Calculated properties

Formula  Symmetry  System  Functional  Remark  Result  experiment
Th₃PoO₈  Pm3̄m, no. 221  -  r²SCAN  -  formation enthalpy -3.38 eV/atom  -
threefold-coordinated oxygen vacancy adjacent to Ti and Y in polar HfO₂ at Δμ(O) = −4.5 eV  -  -  VASP (HSE06 single points, Freysoldt)  -  optical trap depth of the first electron 3.73 eV; binding energy 1.04 eV  -
In(OH)3  Cc  -  r²SCAN  -  total magnetic moment per atom 0.00 Bohr magnetons per atom  -
wolframite-type GaTaO4  P2/c  neutral O vacancy, O-rich  r²SCAN  -  defect formation energy 5.71 eV  -
Ni₂Be₄C  I4/mmm, no. 139  -  r²SCAN  -  crystal density 4.77 g/cm^3; E_compound − E_competing phases 296 meV per atom; cohesive energy per atom 4.68 eV/atom; density of states at the Fermi energy 0.21 per eV per atom  -
Fe₅AlSi₄  Immm, no. 71  -  r²SCAN  -  total magnetic moment per atom 0.00 Bohr magnetons per atom  -
InO(OH) (indium oxide hydroxide)  Pmn2₁, no. 31  -  HSE  -  theoretical band-gap energy 3.53 eV  optical gap = 3.7 eV (at an unstated temperature, by diffuse reflectance, on a powder)
Be₃HCO₃(OH)  Pm, no. 6  -  r²SCAN  -  E_compound − E_competing phases 89 meV per atom  -
Ca₆Sn₂ON  Fm3̄m, no. 225  -  r²SCAN  -  crystal density 3.70 g/cm^3; E_compound − E_competing phases -16 meV per atom; cohesive energy per atom 4.06 eV/atom; density of states at the Fermi energy 0.47 per eV per atom  -
La₂O₂Te (lanthanum oxytelluride)  P3̄m1, no. 164  -  HSE  -  theoretical lowest direct bandgap 2.17 eV  -
MgInAlO₄  C2/m, no. 12  -  r²SCAN  -  total magnetic moment per atom 0.00 Bohr magnetons per atom  -
InAs with 47% GaAs, doped with 10^18.45 cm⁻³ Mg, grown at 500 °C with anion share 0.2 and 10^−1 bar of hydrogen, annealed at 400 °C  -  -  VASP (PBEsol)  -  log10 of the p-type carrier density in 1/cm³ 18.53; acceptor ionisation energy 0.0173 eV; log10 of the compensating charge concentration in cm⁻³ 14.13; chemical-potential supersaturation -0.0858 eV  -
NiSe₂ (nickel diselenide)  Pnnm, no. 58  (010) slab  r2SCAN+rVV10  -  surface energy 0.52 J/m2  -
Ti₄Ni₄Si₇  I4/mmm, no. 139  -  r²SCAN  -  total magnetic moment per atom 0.00 Bohr magnetons per atom  -
Sr₂BiI₂  P3̄m1, no. 164  -  rev-vdW-DF2  -  formation enthalpy -1.30 eV/atom  -
Cu3Mg2TaO6  C2/m  -  the study of doping limits (r2SCAN, against HSE06's band edges)  -  p-type Fermi level limit above E_v -0.40 eV; n-type doping limit (E_CBM − E_F) 1.33 eV  -
Tl₃GaS₃  C2/c, no. 15  -  optB86b-vdW  -  average volume per atom 26.3 Å3/atom  -
RbNbO(SO₄)₂  Pnma, no. 62  -  r²SCAN  -  average volume per atom 15.2 Å3/atom  volume = 14.74 Å³/atom (diffraction)
Ga9Al7O24  R3  -  r²SCAN  -  theoretical band-gap energy 4.65 eV  -
BaPd₂ (0001)  P6/mmm, no. 191  -  GGA-PBE  -  vacuum work function 1.81 eV  -
LiPd₂Bi (111)  Fm3̄m, no. 225  -  r²SCAN  perhaps lowered by a distortion  surface energy 0.70 J/m2  -
Ba₂Ir  Fm3̄m, no. 225  -  GGA-PBE  -  average volume per atom 35.1 Å3/atom  -
SnCl4  P21/c  -  r²SCAN  -  electronic contribution to the dielectric constant from r2SCAN 3.58  -
MgO: MgO with 1 B and 2 H added, and 1 Mg removed, in charge state +1, structure f63771  -  -  Ours   (PBEsol)  -  total energy change from the initial state 0.00 eV  -
SiGeO₄ in the SSZ-35 (STF) framework at 6 bar and 395 K  -  -  PBE-D3(BJ)  -  energy with respect to the quartz polymorph 17.8 kJ/mol per T  -
matlockite-type strontium fluoride iodide  -  -  HSE  -  theoretical lowest direct bandgap 5.49 eV  -
Ba₅LaBi₃ (011)  Fmmm, no. 69  -  GGA-PBE  -  vacuum work function 2.19 eV  -
MgTa₂O₆ (magnesium ditantalate)  P4₂/mnm, no. 136  -  HSE  -  theoretical band-gap energy 4.44 eV  band gap = 4.28 eV (absorption edge in optical transmission)
CaNi₂B₂ (001)  I4/mmm, no. 139  NSP calculation  r²SCAN  -  vacuum work function 2.21 eV  -
proton form of tin-substituted GaPO₄ of framework type ATO  -  -  Ours   (rVV10)  -  binding energy E_b of adsorbed NH₃ 112 kJ/mol; binding energy E_b of adsorbed H₂O 89.6 kJ/mol; ρ_calc 2.99 g/cm^3; pore limiting diameter 3.8 Å  -
AcAuPb (110)  F4̄3m, no. 216  -  r²SCAN  -  surface energy 0.91 J/m2  -
CuGaO₂:Mg (N_Mg = 10^17.7 cm⁻³, T_growth = 625 °C, anion share = 0.5, Cu share = 1)  -  -  Ours   (r2SCAN)  an upper limit  log10 of the compensating charge concentration in cm⁻³ 12  -